Calculated properties

PBE run on NbZr₂N₃ in I4/mmm, uniaxially strained by +1% along [001] finished: average DOS within approximately ±0.2 eV of the Fermi level = 0.405 states/eV per atom, ΔE vs. the undeformed cell = 1.664 meV atom⁻¹, uniaxial stress (tension positive) = 4.611 GPa
SevenNet-l3i5 (machine-learned potential) run on Ti₃Sc₄O₁₂ in R-3 finished: volume per atom = 11.0 Å³/atom
r2SCAN run on Y2MnSbO7 in Imma finished: largest atomic spin magnetic moment = 3.790 μ_B
PBE run on orthorhombic nickel monosilicide in Pnma, -2.4% equibiaxial strain in (010) finished: average DOS within approximately ±0.2 eV of the Fermi level = 0.240 states/eV per atom
WC run on InScN₂ in R-3m finished: volume per atom = 12.0 Å³/atom
GW (G0W0 from PBE) run on Janus SnSSe finished: computed E_gap = 1.29 eV; vs measured: SnSSe (alloy, P-3m1): band gap 1.59 eV (nanostructure, diffuse reflectance)
LDA run on copper monoxide (CuO) in P4₂/mmc, uniaxially strained by -1.2% along [001] finished: volume per atom = 10.5 Å³/atom; vs measured: unstrained CuO (C2/c): volume 10.13 Å³/atom (diffraction)
HSE06 run on trimagnesium diarsenide (Mg₃As₂) in Pn-3m, at the lattice parameters of Mg₃P₂ finished: computed minimum direct band gap = 1.614 eV; vs measured: unstrained Mg3As2 (cubic, Ia-3): band gap 2.6 eV
PBE run on Cd₄Se₃Te in P3m1, -1.2% equibiaxial strain in (0001) finished: unit-cell edge length a = 4.407 Å, unit cell dimension c = 14.72 Å, theoretical density = 5.460 g cm⁻³, ⟨d_NN⟩ = 2.700 Å, minimum first-shell distance around Se = 2.674 Å, longest Se–X distance (X = first-shell neighbor) = 2.694 Å
PBE run on rocksalt stannous telluride finished: arithmetic mean of the Voigt and Reuss shear moduli = 28.18 GPa, VRH Young's modulus = 68.76 GPa, elastic stiffness coefficient c11 = 117.0 GPa, elastic stiffness coefficient c12 = 2.92 GPa, elastic stiffness coefficient c44 = 16.83 GPa, ν_H = 0.220; vs measured: shear modulus 19.7 GPa (ultrasonic pulse echo), Young's modulus 51.2 GPa (ultrasonic pulse echo), C11 112.5 GPa (298 K), C12 7.5 GPa (298 K), C44 9.7 GPa (single crystal), Poisson's ratio 0.267 (isotropic average of measured elastic constants)
AM05 run on GeSc₂SeTe₃ in Imm2 (remark: doubtful: the gap is so narrow that the bands may be inverted) finished: harmonic average of the effective mass of holes over crystal directions = 0.401 mₑ
PBEsol run on InAl3P2As2 in R3m, -1.5% biaxial strain in the (0001) plane finished: unit-cell edge length a = 3.955 Å, unit cell dimension c = 79.29 Å, theoretical density = 3.780 g cm⁻³, ⟨d_NN⟩ = 2.405 Å, minimum first-shell distance around As = 2.435 Å, longest As–X distance (X = first-shell neighbor) = 2.619 Å